Computed values

Q: What does r2SCAN meta-GGA give for Cu$_2$GeS$_2$Se (Imm2, orthorhombic)?
A: The volume is 19.3 Å³ per atom.

Q: What does GGA-PBEsol give for Al$_3$Fe$_4$ (I4/mmm, tetragonal) (+1.5% uniaxial strain along [001])?
A: The net magnetic moment is 1.05 μB per atom.

Q: What does r2SCAN meta-GGA give for LiHfIrGe (F-43m)?
A: The lattice constant a is 6.219 Å, the density is 12.43 g/cm³, the mean distance to the nearest neighbour is 2.693 Å, the shortest distance from Ir to its first shell of neighbours is 2.693 Å and the longest distance from Ir to its first shell of neighbours is 2.693 Å.

Q: What does EAM (force field) give for Al$_3$PtTi$_2$ (R-3m, rhombohedral) (remark: doubtful: it relaxed to a cell whose proportions differ from the given one's by over 8%)?
A: The shear modulus (Hill average) is 26.36 GPa, the Young's modulus (Hill average) is 72.46 GPa, the elastic constant C11 is 132.3 GPa, the elastic constant C12 is 80.33 GPa, the elastic constant C13 is 79.69 GPa and the elastic constant C33 is 123.2 GPa.

Task: estimate the PET-OMat-S (machine-learned potential) result for HgN$_2$Sn (I-42d, tetragonal) (on the lattice of CdSnN2).
Answer: lowest optical phonon at the zone centre (negative if imaginary) 57.72 cm⁻¹

Task: estimate the r2SCAN+rVV10+SOC result for SrZnSn (P63/mmc).
Answer: volume 27.7 Å³ per atom

Q: What does r2SCAN meta-GGA give for CGePbSn (P-4m2, tetragonal)?
A: The formation energy is 0.76 eV per atom.

Task: estimate the GGA-PBEsol result for Ga2CuAsS2 (I-4m2) (remark: doubtful: the gap is so narrow that the bands may be crossed or inverted).
Answer: calculated band gap 0.04 eV

Task: estimate the GGA-PBEsol result for ordered MgS$_{0.2}$Te$_{0.8}$ (I-4m2, tetragonal).
Answer: hole mass (harmonic mean over directions) 0.456 m_e, shear modulus (Hill average) 12.21 GPa, Young's modulus (Hill average) 33.21 GPa, elastic constant C11 61.68 GPa and elastic constant C12 26.53 GPa

Q: What does GGA-PBEsol give for Li2InGaS4 (I-4)?
A: The hole mass (harmonic mean over directions) is 0.638 m_e, the shear modulus (Hill average) is 18.66 GPa, the Young's modulus (Hill average) is 48.89 GPa, the elastic constant C11 is 56.84 GPa and the elastic constant C12 is 30.80 GPa.

In experiments on unstrained BiO4V (I41/amd), the volume is 14.63 Å³/atom (diffraction).
Task: estimate the GGA-PBEsol result for zircon-type BiO$_4$V (-0.8% uniaxial strain along [100]).
Answer: volume 14.2 Å³ per atom

Q: What does EAM (force field) give for MoNiCu (P-6m2)?
A: The volume is 13.5 Å³ per atom.

Task: estimate the PET-OMat-S (machine-learned potential) result for LiTlMoF6 (P312).
Answer: bulk modulus 26 GPa

Task: estimate the PET-MAD-S 1.6 (machine-learned potential) result for InMg$_3$Ni$_2$Rh$_2$ (Fmmm, orthorhombic) (+1.5% biaxial strain in the (100) plane).
Answer: lowest optical phonon at the zone centre (negative if imaginary) 54.20 cm⁻¹

Task: estimate the MS-PBEl result for MoN$_4$Ta$_2$W (P3m1, trigonal).
Answer: density of states within about 0.2 eV of the Fermi level 0.310 states/eV per atom

Q: What does r2SCAN meta-GGA give for AlBGaP$_3$ (P3m1, trigonal) (+0.75% biaxial strain in the (0001) plane)?
A: The lattice constant a is 3.674 Å, the lattice constant c is 9.069 Å, the density is 3.140 g/cm³, the mean distance to the nearest neighbour is 2.176 Å, the shortest distance from P to its first shell of neighbours is 1.973 Å and the longest distance from P to its first shell of neighbours is 2.346 Å.